DFT results

crystal, symmetry, case, expt., method, result
rock salt MgS, -, +3% axial strain in the [110] direction, "unstrained MgS (NaCl type, Fm-3m): density = 2.66 g/cm³", PBEsol, density 2.648 g/cm³; mean distance to the nearest neighbour 2.573 Å; shortest distance from S to its first shell of neighbours 2.573 Å; longest distance from S to its first shell of neighbours 2.621 Å; mean transverse strain -0.631 %
Mo1 N4 Zr3, #187, -, -, PBEsol, density 7.869 g/cm³; mean distance to the nearest neighbour 2.217 Å; lattice constant a 3.078 Å; lattice constant c 10.95 Å; mean distance from the Mo site to its 6 nearest neighbours 2.181 Å
La1 P2 Ru2, #139, -, "a = 4.025, c = 10.662 Å (ThCr2Si2-type tetragonal, powder X-ray diffraction)", PBEsol, density 7.844 g/cm³; mean distance to the nearest neighbour 2.495 Å; lattice constant a 4.014 Å; lattice constant c 10.59 Å; mean distance from the P site to its 4 nearest neighbours 2.317 Å
Ba2TeS, P4/mmm, -, -, PBEsol, density 4.852 g/cm³; mean distance to the nearest neighbour 3.336 Å; mean distance from S to its 6 nearest neighbours 3.337 Å; mean distance from Te to its 6 nearest neighbours 3.337 Å
ordered HgTe0.25S0.75, #215, -, -, PBEsol, density 7.699 g/cm³; mean distance to the nearest neighbour 2.599 Å; lattice constant a 6.049 Å; mean distance from Te to its 4 nearest neighbours 2.760 Å; mean distance from S to its 4 nearest neighbours 2.576 Å
C2 Ta1 Ti1, #129, superlattice with a 2 + 2 repeat, -, PBEsol, density 10.02 g/cm³; mean distance to the nearest neighbour 2.136 Å; lattice constant a 3.097 Å; lattice constant c 8.743 Å; mean distance from Ta to its 6 nearest neighbours 2.196 Å; mean distance from Ti to its 6 nearest neighbours 2.181 Å
Ba2 F1 N1, #166, -, -, r2SCAN, density 5.582 g/cm³; mean distance to the nearest neighbour 2.797 Å; lattice constant a 3.992 Å; lattice constant c 19.89 Å; mean distance from the F site to its 6 nearest neighbours 2.932 Å
A15 V3Sn, Pm-3n, -, "a = 4.99 Å (polycrystal, powder X-ray diffraction)", PBEsol, density 7.675 g/cm³; mean distance to the nearest neighbour 2.521 Å; lattice constant a 4.898 Å; mean distance from the Sn site to its 12 nearest neighbours 2.738 Å
Al1 P3 Sb2, #119, -, -, PBEsol, density 4.056 g/cm³; mean distance to the nearest neighbour 2.505 Å; lattice constant a 3.816 Å; lattice constant c 20.44 Å; mean distance from the Sb site to its 4 nearest neighbours 2.671 Å
ordered ZnTe0.5S0.5, #115, -, -, PBEsol, density 5.162 g/cm³; mean distance to the nearest neighbour 2.428 Å; mean distance from Te to its 4 nearest neighbours 2.584 Å; mean distance from S to its 4 nearest neighbours 2.376 Å
Al3 Ni1, #187, -, "Al3 Ni1 (ε, Pnma): density = 3.95 g/cm³", PBEsol, density 4.070 g/cm³; mean distance to the nearest neighbour 2.541 Å; lattice constant a 2.813 Å; lattice constant c 8.311 Å; mean distance from the Ni site to its 12 nearest neighbours 2.632 Å
D022 TaNi3, #139, -, "a = 3.627, c = 7.455 Å (diffraction)", PBEsol, density 12.45 g/cm³; mean distance to the nearest neighbour 2.537 Å; lattice constant a 3.588 Å; lattice constant c 7.399 Å; mean distance from the Ta site to its 12 nearest neighbours 2.563 Å
ordered Li2Se0.5S0.5, #166, superlattice with a 2 + 2 repeat, -, PBEsol, density 2.359 g/cm³; mean distance to the nearest neighbour 2.479 Å; lattice constant a 4.104 Å; lattice constant c 40.18 Å; mean distance from S to its 8 nearest neighbours 2.483 Å; mean distance from Se to its 8 nearest neighbours 2.544 Å
BaMgS2, P4/mmm, -, -, PBEsol, density 3.605 g/cm³; mean distance to the nearest neighbour 2.952 Å; mean distance from Mg to its 6 nearest neighbours 2.962 Å; mean distance from Ba to its 6 nearest neighbours 2.962 Å
SrCa2NSb, P4/mmm, -, -, PBEsol, density 4.206 g/cm³; mean distance to the nearest neighbour 2.649 Å; lattice constant a 4.845 Å; lattice constant c 5.105 Å; mean distance from Ca to its 2 nearest neighbours 2.423 Å; mean distance from Sr to its 2 nearest neighbours 2.553 Å
S2 Sn1, #122, -, "S2 Sn1 (berndtite, P-3m1): density = 4.5 g/cm³ (synthetic)", PBEsol, density 3.680 g/cm³; mean distance to the nearest neighbour 2.411 Å; lattice constant c 10.02 Å; mean distance from the Sn site to its 4 nearest neighbours 2.411 Å
AlSb, F-43m, -3% biaxial strain in the (110) plane, "unstrained AlSb (cubic, F-43m): density = 4.26 g/cm³ (298 K)", PBEsol, density 4.405 g/cm³; mean distance to the nearest neighbour 2.618 Å; shortest distance from Al to its first shell of neighbours 2.618 Å; longest distance from Al to its first shell of neighbours 2.648 Å; strain normal to the (110) plane 2.195 %
Al4 Cu1 Pt1, #97, -, -, PBEsol, density 6.656 g/cm³; mean distance to the nearest neighbour 2.561 Å; lattice constant a 6.087 Å; lattice constant c 4.936 Å; mean distance from the Pt site to its 10 nearest neighbours 2.580 Å
ordered In0.5Ga0.5N, #156, -, -, PBEsol, density 6.586 g/cm³; mean distance to the nearest neighbour 1.993 Å; lattice constant a 3.354 Å; lattice constant c 5.501 Å; mean distance from the Ga site to its 4 nearest neighbours 1.998 Å
Be1 S1 Te4, #82, -, -, PBEsol, density 5.692 g/cm³; mean distance to the nearest neighbour 2.468 Å; lattice constant a 5.533 Å; lattice constant c 10.51 Å; mean distance from the Te site to its 2 nearest neighbours 2.538 Å
Be2 Ca1 Sb2, #164, -, -, PBEsol, density 4.632 g/cm³; mean distance to the nearest neighbour 2.619 Å; lattice constant a 4.160 Å; lattice constant c 7.214 Å; mean distance from the Sb site to its 4 nearest neighbours 2.508 Å
HfWSi, P3m1, -, -, PBEsol, density 12.43 g/cm³; mean distance to the nearest neighbour 2.547 Å; lattice constant a 3.268 Å; lattice constant c 5.639 Å; mean distance from the Si site to its 6 nearest neighbours 2.583 Å
Be3 Cd1 Te4, #215, -, -, PBEsol, density 5.406 g/cm³; mean distance to the nearest neighbour 2.505 Å; lattice constant a 5.844 Å; mean distance from Cd to its 4 nearest neighbours 2.721 Å; mean distance from Be to its 4 nearest neighbours 2.474 Å
blue gold (AuIn2), -, +1% axial strain in the [110] direction, unstrained AuIn2 (Fm-3m): density = 10.3 g/cm³, PBEsol, density 10.12 g/cm³; mean distance to the nearest neighbour 2.827 Å; shortest distance from In to its first shell of neighbours 2.827 Å; longest distance from In to its first shell of neighbours 2.839 Å; mean transverse strain -0.318 %